compound; symmetry; functional; mean atomic volume [Å³/atom]; lab value
lithium tellurate (Li₂TeO₄); P2/c; DFT-r2SCAN; 11; Li2TeO4 (P4122): volume = 10.82 Å³/atom (diffraction)